DFT results

formula; symmetry; system; functional; remark; EA [eV]; measured
B1 YN; -; (001) surface, 7.3 Å thick film; LDA; -; 3.3; -
In6Te3Se2S; -; nanosheet; PBE; doubtful; 4.2; -
diamond cubic Si; -; (110) surface, 15.5 Å slab, dangling bonds saturated with H; r2SCAN; -; 3.7; -
HfZrO4; P21; (100) surface, 5.0 Å film; PBE; -; 3.9; -
ZnO; -; (110) surface slab, t ≈ 9 Å, outermost Zn atoms replaced with Mg; LDA; -; 3.8; -
In3PAsSb; Imm2; (010) surface, 4.4 Å thick film; PBEsol; -; 3.8; -
In2Al3P3As2; R3m; (11-20) surface, 8.1 Å film; HSEsol; -; 4.0; -
HfO2; -; (010) surface slab, t ≈ 8 Å, outermost Hf atoms replaced with Ti; PBEsol; -; 2.5; -
AuScSSe; P3m1; nanosheet, 1L nanosheet; rSCAN; doubtful; 4.8; -
zinc-blende SiGe; F-43m; (110) surface, 15.7 Å slab, dangling bonds saturated with H; LAK; -; 3.2; -
CaAl2Si2; P-3m1; (11-20) surface, 8.3 Å film; PBE; -; 3.3; -
hexagonal La2O2S; -; (10-11) surface, 12.4 Å thick film; LDA; -; 2.3; -
CdO; F-43m; (110) surface, 7.2 Å thick film; rSCAN; -; 5.1; -
NaAlSi; P4/nmm; (100) surface, 8.2 Å thick film; PBE+D3(BJ); -; 3.4; -
HgZnSeTe; P3m1; (11-20) surface, 6.4 Å film; LDA; -; 3.7; -
Mo2S3Se; -; nanosheet; PBEsol; doubtful; 4.3; -
chalcopyrite CdGeAs2; -; (110) surface, 8.4 Å thick film; r2SCAN; -; 4.4; -
Cd2ZnS2Se; Imm2; (010) surface, 18.2 Å thick film; PBE+D3; -; 4.3; -
GeSb2Se2Te2; R3m; nanosheet, 1L nanosheet; rev-vdW-DF2; doubtful; 5.3; -
HfSSe; P3m1; nanosheet, 2 monolayers; PBE; doubtful; 5.3; -
beta-InSe; P63/mmc; sheet, 1 layer; PBE+D3(BJ); -; 4.4; InSe (layered, R3m): electron affinity = 4.45 eV (few layers)
GeSnSTe; R3m; (11-20) surface, 8.3 Å thick film; SCAN; -; 4.0; -
CsLuS2; R-3m; (11-20) surface, 4.0 Å film; HSE06@PBE; -; 1.8; -
SiO2; Cc; (010) surface, 13.2 Å thick film; LDA; -; 5.3; SiO2 (phase not stated): electron affinity = 0.9 eV
diamond-cubic Ge; -; (001) surface, 5.8 Å slab, dangling bonds saturated with H; PBEsol; -; 3.3; -
alpha-cristobalite GeO2; -; (001) surface, 12.6 Å thick film; HSE06@PBE; -; 5.3; -
HfZrSeS3O2; -; nanosheet, biaxially strained in-plane by -2%; PBE; doubtful; 4.1; -
ScInO3; R-3; (0001) surface, 14.2 Å film; r2SCAN+rVV10; -; 2.9; -
w-AlN; -; (10-10) surface, 10.8 Å thick film; PBE+D3(BJ); -; 3.1; AlN (wurtzite, P63mc): electron affinity = 1.9 eV (298 K)
GaN; R-3m; (11-20) surface, 6.3 Å thick film; PBEsol; -; 3.7; GaN (wurtzite, P63mc): electron affinity = 4.1 eV (298 K)
zinc-blende GaAs; -; (110) surface, 16.3 Å thick film; PBE+D4; -; 4.2; electron affinity = 4.07 eV (single crystal, (110) face, photoelectric threshold minus gap)
InGaSe2; P63mc; sheet, 3 layers; r2SCAN+D4; doubtful; 4.8; -